Task: estimate the PET-OMat-S (machine-learned potential) result for Li₂TaNbO₆ (R3) (under an applied pressure of 10 GPa).
Answer: volume per atom 10.4 Å3/atom

Task: estimate the r2SCAN result for Ba₃Ca₃InBiO₂ (P4̄m2).
Answer: volume per atom 28.1 Å3/atom

Task: estimate the MACE-MPA-0 (machine-learned potential) result for BaNbIr₆Si₄ (P6/mmm).
Answer: volume per atom 16.5 Å3/atom

Q: What does SCAN give for zinc blende GaSb?
A: The volume per atom is 28.4 Å3/atom.

Q: What does PET-OMat-S (machine-learned potential) give for MgZnF₄ (I4₁/amd) (under an applied pressure of 5 GPa)?
A: The volume per atom is 10.3 Å3/atom.

Task: estimate the PBE result for β-Si3N4 (P63/m) (-0.8% uniaxial strain along [0001]).
Answer: volume per atom 10.6 Å3/atom
Measurements on unstrained Si3N4 (P63/m) find a volume of 10.39 Å³/atom (150 K, diffraction).

Task: estimate the PBE result for TiNbAlC (P3̄m1) (+3.6% strain applied along the [0001] axis).
Answer: volume per atom 14.7 Å3/atom

Task: estimate the vdW-DF-cx result for RuNiSi₄ (R3̄m).
Answer: volume per atom 14.2 Å3/atom

Task: estimate the PBE+U result for Na₈CrO₆ (P6₃cm).
Answer: volume per atom 14.9 Å3/atom

Q: What does EAM (force field) give for TiCu (P6̄m2) (under an applied pressure of 4.5 GPa) (remark: doubtful: it relaxed to a cell whose proportions differ from the given one's by over 8%)?
A: The volume per atom is 14.4 Å3/atom.
Experiment gives TiCu (P4/mmm) at ambient pressure a volume of 14.08 Å³/atom (diffraction).

Task: estimate the LDA result for CdI2-type SnSe₂ ((0001) plane strained biaxially by -1%).
Answer: volume per atom 24.5 Å3/atom
Measurements on unstrained SnSe2 (P-3m1) find a volume of 25.74 Å³/atom (diffraction).

Q: What does PET-MAD-S 1.6 (machine-learned potential) give for Si₆CGe₅ (P3m1) ((0001) plane strained biaxially by +1.5%)?
A: The volume per atom is 19.9 Å3/atom.

Q: What does PET-MAD-S 1.6 (machine-learned potential) give for cubic AlP?
A: The volume per atom is 20.5 Å3/atom.

Q: What does SevenNet-l3i5 (machine-learned potential) give for CsLuCl₄ (R3̄m)?
A: The volume per atom is 31.8 Å3/atom.

Task: estimate the PBEsol result for TaNbO₅ (Pm).
Answer: volume per atom 13.8 Å3/atom

Task: estimate the PBE+D3(BJ) result for SiZrGe₂O₈ (Pmm2).
Answer: volume per atom 10.9 Å3/atom

Task: estimate the PBE result for PtNi₅ (Cmmm) (+1% strain applied along the [001] axis).
Answer: volume per atom 11.8 Å3/atom

Task: estimate the PET-OMAD-S (machine-learned potential) result for MgCdSSe (P3m1) (+1.2% biaxial strain in the (10-10) plane).
Answer: volume per atom 25.6 Å3/atom

Task: estimate the PBEsol result for NaLiMn2O4 (P2) (-3% uniaxial strain along [001]).
Answer: volume per atom 9.8 Å3/atom

Task: estimate the LDA result for ZrNbN₂ (P6̄m2) ((0001) plane strained biaxially by -3%).
Answer: volume per atom 10.4 Å3/atom

Q: What does TPSS give for C40 VSi₂ (P6₂22)?
A: The volume per atom is 12.5 Å3/atom.
Measurements on it find a volume of 12.82 Å³/atom (diffraction).

Q: What does rev-vdW-DF2 give for Pb2Bi2Se5 (P-3m1) (+1% biaxial strain in the (0001) plane)?
A: The volume per atom is 29.3 Å3/atom.

Q: What does PBE give for defect chalcopyrite CdIn2Se4 (I-4) (+1.2% biaxial strain in the (100) plane)?
A: The volume per atom is 30.5 Å3/atom.

Task: estimate the PBE result for NaAgClBr (R3m) ((0001) plane strained biaxially by +2%).
Answer: volume per atom 24.8 Å3/atom